Calculated properties

Crystal	Symmetry	System	Functional	Result	lab value
orthorhombic Ti2AlGe3	Amm2	-	linear response in r2SCAN	electron-phonon coupling λ in r2SCAN, with any correction for spin-orbit coupling 0.20	-
MgAl6O10	Cm	-	r²SCAN	bulk modulus 207 GPa	-
laurionite-type Pb(OH)I	-	-	HSE06	computed least direct gap 3.77 eV	-
chalcopyrite BeSiSb2	I-42d	-	HSEsol	static permittivity 11.8	-
rhombohedral CuCrO2 (01-12)	R-3m	-	r2SCAN+U	ionization potential 5.15 eV	-
kesterite Ag2ZnGeS4	I-4	-	r²SCAN	static permittivity 9.2	-
BaRhIn4	Pmma	-	isotropic Eliashberg theory in r2SCAN	superconducting temperature by isotropic Eliashberg theory 0.0 K	-
orthorhombic ZnAlSbTe	Pmn21	temperature: 300, grain: 20	HSE06	lattice thermal conductivity in its best direction at 300 K by the Boltzmann equation in HSE06 14.54 W/(m K); mean lattice thermal conductivity with one isotope of each element at 300 K by the Boltzmann equation in HSE06 14.21 W/(m K); share of the heat-carrying phonons' scattering that is by four-phonon collisions at 300 K by the Boltzmann equation in HSE06 13.7 %; free path beyond which half of the heat is carried at 300 K by the Boltzmann equation in HSE06 216.6 nm; lattice thermal conductivity along a at 300 K by the Boltzmann equation in HSE06 14.54 W/(m K); lattice thermal conductivity along b at 300 K by the Boltzmann equation in HSE06 13.32 W/(m K)	-
tetragonal Cu2BeGeS4 (110)	I-42m	-	r²SCAN	surface energy 0.65 J/m²	-
CuHg2AlS4	I-4	temperature: 300	HSE06	lattice thermal conductivity along c at 300 K by the Boltzmann equation in HSE06 1.29 W/(m K)	-
CsFeF3	C2/c	-	r2SCAN+U	largest atomic moment 3.46 μB; magnetisation 0.19 T; lead of parallel spins over the best other order -18 meV per magnetic atom	CsFeF3 (6H, P63/mmc): saturation moment per atom 0.28 μB
orthorhombic Ba4Y2Fe2O11	Pmc21	-	r2SCAN+U	density 5.65 g/cm³; energy above competing phases 12 meV/atom	-
orthorhombic Y3Pd2Si3	Cmcm	-	r²SCAN	shear modulus 62 GPa; Young's modulus 155 GPa	-
monoclinic YS2	P21/c	-	r²SCAN	density 4.19 g/cm³; energy above competing phases 19 meV/atom; cohesive energy 5.32 eV/atom	YS2 (phase not stated): density 4.35 g/cm³ (x-ray)
monoclinic Ba8Bi4O3	C2	-	HSE06	computed least direct gap 0.45 eV	-
MgHgSe2	I-42d	temperature: 300	Boltzmann equation in r2SCAN+rVV10	mean lattice thermal conductivity in r2SCAN with dispersion forces at 300 K 0.653 W/(m K); lattice thermal conductivity in its worst direction at 300 K by the Boltzmann equation in r2SCAN 0.61 W/(m K); ratio of the best direction's lattice thermal conductivity to the worst's at 300 K by the Boltzmann equation in r2SCAN 1.20; mean width of the phonons, as a share of their frequency, at 300 K by the Boltzmann equation in r2SCAN 5.90 %; share of the lattice thermal conductivity that is tunnelling between modes at 300 K by the Boltzmann equation in r2SCAN 18.12 %	-
monoclinic ScSbS3	P21/m	-	DD-RSH-CAM with spin-orbit coupling	computed excess of the least direct gap over the band gap by DD-RSH-CAM 0.42 eV	-
orthorhombic Na2CuAs	Cmcm	-	r2SCAN+rVV10	shear modulus 22 GPa; Young's modulus 55 GPa	-
hexagonal Sc3P2Te (10-10)	P63/mmc	-	r²SCAN	surface energy 0.90 J/m²	-
trigonal ordered Mg0.2Zn0.8S	P3m1	-	r²SCAN	density 3.67 g/cm³; energy above competing phases 16 meV/atom; cohesive energy 3.33 eV/atom	-
Cu3AsSe2S2	Pmn21	-	HSE06	computed least direct gap 0.42 eV	-
Ba3MnNb2O9	P-3m1	-	r²SCAN	volume 14.0 Å³ per atom	volume 13.93 Å³/atom (diffraction)
tetragonal LaYIn6	P4/mmm	-	PBEsol	phonon-limited resistivity at 300 K along the best direction 15.37 μΩ cm; ratio of the highest to the lowest resistivity by direction 1.02; phonon-limited resistivity at 77 K by Ziman's formula 3.13 μΩ cm; rise of the phonon-limited resistivity with temperature at 300 K 0.346 % per K; Drude lifetime of the electrons at 300 K 9.4 fs; plasma energy in PBEsol 5.79 eV	-
rhombohedral Hf4CN3	R-3m	-	the bands' velocities (r2SCAN, with PBEsol's spin-orbit correction)	plasma energy in r2SCAN, with any correction for spin-orbit coupling 7.35 eV	-